Calculated properties

| crystal | space group | case | method | remark | maximum zone-center phonon frequency (no LO-TO splitting) [cm^-1] | lab value |
|---|---|---|---|---|---|---|
| Ga<sub>3</sub>Al<sub>2</sub>Bi<sub>3</sub>Sb<sub>2</sub> | C2, #5 | - | BEEF-vdW | without LO-TO splitting | 278 | - |
| ZrAuGa | F-43m, #216 | - | PET-OMAD-S (machine-learned potential) | without LO-TO splitting | 200 | - |
| Zn2InPN4 | I-4 | - | PET-OMAD-S (machine-learned potential) | without LO-TO splitting | 836 | - |
| SrIrO<sub>3</sub> | Imma, #74 | - | GGA-PBEsol | without LO-TO splitting | 657 | - |
| In<sub>2</sub>Ga<sub>2</sub>As<sub>3</sub>Sb | P3m1, #156 | - | SevenNet-0 (machine-learned potential) | without LO-TO splitting | 215 | - |
| In<sub>3</sub>AlAs<sub>2</sub>Sb<sub>2</sub> | Cmm2, #35 | - | SevenNet-l3i5 (machine-learned potential) | without LO-TO splitting | 308 | - |
| TaPt2 | Immm | at 12 GPa | HSEsol | without LO-TO splitting | 193 | - |
| SnSi<sub>7</sub> | Amm2, #38 | - | r²SCAN | without LO-TO splitting | 495 | - |
| Sr<sub>2</sub>AlTaO<sub>6</sub> | I4/m, #87 | - | r²SCAN | without LO-TO splitting | 868 | - |
| CsCdTlCl<sub>6</sub> | P312, #149 | - | MACE-MPA-0 (machine-learned potential) | without LO-TO splitting | 240 | - |
| YIn<sub>2</sub>GaN<sub>4</sub> | P-42m, #111 | - | GGA-PBEsol | without LO-TO splitting | 616 | - |
| SiC | P3m1, #156 | +3% isotropic strain within the (11-20) plane | HSE | without LO-TO splitting | 895 | unstrained SiC (3C (zinc blende), F-43m): highest zone-centre phonon 797.5 cm⁻¹ (292 K, FTIR reflectance) |
| anticotunnite Li<sub>2</sub>O | - | +0.8% uniaxial deformation along [100] | GGA-PBEsol | without LO-TO splitting | 666 | unstrained Li2O (antifluorite, Fm-3m): highest zone-centre phonon 520 cm⁻¹ (powder, Raman spectroscopy) |
| Bi<sub>2</sub>SO<sub>6</sub> | Ccce, #68 | - | r2SCAN+D4 | without LO-TO splitting | 1130 | - |
| Cd<sub>5</sub>Hg<sub>2</sub>S<sub>6</sub>Se | Imm2, #44 | -1% uniaxial deformation along [100] | PET-OMat-S (machine-learned potential) | without LO-TO splitting | 272 | - |
| LiRhF4 | Cmmm | -1.2% uniaxial strain along [010] | HSE | without LO-TO splitting | 579 | - |
| LaSc<sub>3</sub>S<sub>4</sub> | Pm-3m, #221 | -0.75% isotropic strain within the (001) plane | HSE | without LO-TO splitting | 399 | - |
| Sc<sub>2</sub>InAl<sub>2</sub>N<sub>5</sub> | C2/m, #12 | - | PET-OMAD-S (machine-learned potential) | without LO-TO splitting | 696 | - |
| wurtzite BN | - | - | DFT-LDA | without LO-TO splitting | 1134 | BN (hexagonal, P63/mmc): highest zone-centre phonon 1370 cm⁻¹ (Lorentz oscillator parameters from literature infrared data) |
| Nb2SiC | P63/mmc | - | PET-OMAD-S (machine-learned potential) | without LO-TO splitting | 612 | - |
| Cd<sub>3</sub>Pt<sub>4</sub>Ag | I4/mmm, #139 | - | GGA-PBEsol | without LO-TO splitting | 182 | - |
| TiPtPd<sub>2</sub> | P4/mmm, #123 | in the HfPtPd<sub>2</sub> lattice | PET-OMAD-S (machine-learned potential) | without LO-TO splitting | 177 | - |
| Mo2TiSi3 | Amm2 | -1.5% uniaxial strain along [010] | HSE | without LO-TO splitting | 409 | - |
| tetragonal AgInSe<sub>2</sub> | - | - | PET-OMat-S (machine-learned potential) | without LO-TO splitting | 192 | highest zone-centre phonon 219 cm⁻¹ (single crystal, polarised far-infrared reflectivity at room temperature) |
| YZr<sub>2</sub>N<sub>3</sub> | P-3m1, #164 | - | HISS | without LO-TO splitting | 515 | - |
| Mn<sub>2</sub>InAl | P4/mmm, #123 | in the Mn<sub>2</sub>InGa lattice | HSE | doubtful; without LO-TO splitting | 240 | - |
| tetragonal Cu<sub>2</sub>HgI<sub>4</sub> | - | -1.5% uniaxial deformation along [001] | HSE | without LO-TO splitting | 127 | - |
| MoW<sub>3</sub> | Immm, #71 | - | GGA-PBEsol | without LO-TO splitting | 253 | - |
| MgIrGa | I4mm, #107 | +2% isotropic strain within the (001) plane | BLYP | without LO-TO splitting | 300 | - |
| Zr8AgAuIn2 | C2/m | +3% biaxial strain in the (001) plane, other dimensions held | PET-MAD-S 1.6 (machine-learned potential) | without LO-TO splitting | 183 | - |
| MgBeGe<sub>2</sub>P<sub>4</sub> | I-4, #82 | -2% isotropic strain within the (110) plane | r²SCAN | without LO-TO splitting | 542 | - |
| SrPtH4 | Immm | - | GGA-PBEsol | without LO-TO splitting | 2097 | - |